- face-centered cubic rhodium, point defect Al_Rh, substituted fraction x = 1/27: HSE06 substitution energy E_sub -2.36 eV
- BiSbSe3 (Pmn21), sheet, 3 layers: r2SCAN+D4 (remark: doubtful) ionization potential 5.09 eV
- BaCdBiF, (100) film, slab thickness of about 9 Å, indexed in the ordered cell, Bi atoms nearest the surface replaced with Sb: HISS EA 2.01 eV
- In8Si3GeO4 (C2): r2SCAN energy of mixing ΔE_mix (reference states: In2GeO and In2SiO, both in space group I-42d) 0.416 meV atom⁻¹
- Y8As4PSe3 (R-3m), neutral point defect v_Se, 32-atom supercell, referenced to the pure elements: r2SCAN energy of formation 4.74 eV
- delafossite YbAgO2, neutral point defect O_i, 28-atom supercell, referenced to the pure elements: PBEsol energy of formation 0.40 eV
- Fe4Ge, (110) film, film thickness ~9 Å: HSEsol density of states within about 0.2 eV of the Fermi energy 0.385 states/eV per atom, spin polarization near the Fermi level -23.00 %, largest single-site spin moment (m_max) 3.143 μ_B
- Mg4AgIn5 (P4/mmm), (110) surface, 4.5 Å film: LDA work function φ 3.87 eV
- Sb6S4Se2Te3 (Cm): r2SCAN+D3(BJ) electron effective mass m* 0.23 m0
- SnSi6 (R3m), Ga substituting for Si (site 7 of 12), 8.33% Ga: HSE06 calculated energy gap between occupied and unoccupied states 0.000 eV
- MgBi2O6 (P42/mnm), Sb substituting for Bi, 1 in 8: r2SCAN+D3(BJ)-ATM substitution energy E_sub -2.44 eV
- Pd5HgSe (P4/mmm): r2SCAN cell length a 4.038 Å, cell parameter along the c axis 7.116 Å; vs measured: a = 4.013, c = 7.039 Å (powder XRD)
- hexagonal diamond Si (P63/mmc): HSE06 calculated largest energy gap near the Fermi level 1.036 eV, calculated energy gap between occupied and unoccupied states 1.036 eV; vs measured: band gap = 1.2 eV (4-layer polytype, optical transmission)
- WMo2VTe8 (P3m1), neutral point defect Va_Te (site 4 of 8), 36-site supercell: LDA (remark: doubtful: the moment doesn't fit the electron count, so bands are partly filled on this k-mesh) calculated energy gap between occupied and unoccupied states 0.000 eV
- TiIr3 (P63/mmc), (10-10) surface plane, slab thickness = 9.5 Å: r2SCAN work function φ 4.39 eV
- Sc4Ru3Co (I4/mmm), neutral point defect v_Sc, 32-atom supercell, referenced to the pure elements: r2SCAN energy of formation 5.09 eV